DFT results

Task: estimate the PET-MAD-S 1.6 (machine-learned potential) result for KBeSb in P63/mmc.
Answer: atomic volume 27.8 Å³ per atom

Task: estimate the PBEsol+D3 result for trigonal NaLiSO in P3m1, No. 156 (under an applied pressure of 5 GPa).
Answer: atomic volume 14.0 Å³ per atom

Task: estimate the GGA-PBE result for LiNbO3-type manganese metastannate.
Answer: atomic volume 12.4 Å³ per atom
Experiment gives MnSnO3 (R-3) a volume of 12.02 Å³/atom (diffraction).

Q: What does DFT-LDA give for tetragonal ordered Ge₀.₅Sn₀.₅O in P4mm, No. 99?
A: The atomic volume is 15.1 Å³ per atom.

Task: estimate the GGA-PBEsol result for galena (lead monosulfide) in Fm3̄m, No. 225.
Answer: atomic volume 25.6 Å³ per atom
In experiments on PbS (Fm-3m), the volume is 25.91 Å³/atom (150 K, diffraction).

Task: estimate the optB88-vdW result for SnGeSSe in Pmc21.
Answer: atomic volume 26.2 Å³ per atom

Task: estimate the PBE+D3(BJ) result for trigonal PtS₂ (platinum disulphide) in P3̄m1, No. 164 (uniaxially strained by -0.8% along [11̄00]).
Answer: atomic volume 17.2 Å³ per atom
Experimentally, unstrained PtS2 (P-3m1) has a volume of 18.26 Å³/atom (diffraction).

Task: estimate the PET-MAD-S 1.6 (machine-learned potential) result for monoclinic NaZrAl₄ in Pm, No. 6.
Answer: atomic volume 19.1 Å³ per atom

Q: What does BLYP+D4 give for cubic lanthanum aluminium oxide (+2.25% equibiaxial strain in (001))?
A: The atomic volume is 11.3 Å³ per atom.
In experiments on unstrained LaAlO3 (Pm-3m), the volume is 11.11 Å³/atom (diffraction).

Q: What does PET-OMAD-S (machine-learned potential) give for AgCu in P4/mmm (+1.5% uniaxial strain along [001])?
A: The atomic volume is 14.1 Å³ per atom.

Q: What does PET-OMat-S (machine-learned potential) give for In2Cu in Fm-3m (-0.8% uniaxial strain along [001])?
A: The atomic volume is 21.5 Å³ per atom.

Task: estimate the DFT-LDA result for cubic germanium(II) telluride.
Answer: atomic volume 25.0 Å³ per atom
In the lab, GeTe (Fm-3m) shows a volume of 27.16 Å³/atom (diffraction).

Task: estimate the PET-OMat-S (machine-learned potential) result for monoclinic ZnAl₆SiN₈ in Pm, No. 6 (-1.5% equibiaxial strain in (010)).
Answer: atomic volume 10.4 Å³ per atom

Task: estimate the GGA-PBEsol result for trigonal Cu₂AsBr in P3m1, No. 156 (uniaxially strained by -1.5% along [112̄0]).
Answer: atomic volume 19.8 Å³ per atom

Q: What does GGA-PBE give for tetragonal BaSrPb₂O₆ in P4/mmm, No. 123?
A: The atomic volume is 16.2 Å³ per atom.

Q: What does GGA-PBE give for In5NP3As in P1 (P1 order)?
A: The atomic volume is 24.6 Å³ per atom.